HLE17 predicts that cubic MgYCu2 (space group #225) (remark: doubtful: the k-mesh, or the interpolation on it, may be too coarse) has a density of states within about 0.4 eV of the Fermi level of 0.729 states/eV per atom.

optB86b-vdW gives a neutral calcium-site vacancy (V_Ca) in 6R-calcium disilicide (24-site supercell) (remark: doubtful) a density of states within about 0.4 eV of the Fermi level of 0.196 states/eV per atom.

HSE06 hybrid DFT predicts that hexagonal ScPdSn (space group #190) (remark: doubtful) has a density of states within about 0.4 eV of the Fermi level of 0.326 states/eV per atom.

HISS predicts that a neutral Rh-on-Ge antisite in RhAl6Ge2 (space group P31m) (54-atom cell) has a density of states within about 0.4 eV of the Fermi level of 0.211 states/eV per atom.

HSE06 hybrid DFT predicts that monoclinic NbAsTe (space group #12) has a density of states within about 0.4 eV of the Fermi level of 0.413 states/eV per atom.

LAK gives a silicon-for-arsenic substitution (Si_As) (next to 6 Hf) in hexagonal HfTiAsP (space group #187) (25% Si-doped) a density of states within about 0.4 eV of the Fermi level of 0.409 states/eV per atom.

optB86b-vdW predicts that orthorhombic HfZrMoGe2 (space group #65) has a density of states within about 0.4 eV of the Fermi level of 0.369 states/eV per atom.

As measured, SrRuO3 (Pnma) has an ordered moment of 1.4 μB (for Ru, neutron powder diffraction). r2SCAN+rVV10 gives tetragonal monostrontium ruthenate (space group #140) a density of states within about 0.4 eV of the Fermi level of 0.298 states/eV per atom, a spin polarisation near the Fermi level of -73.73 % and a largest spin moment on one atom of 1.442 μB.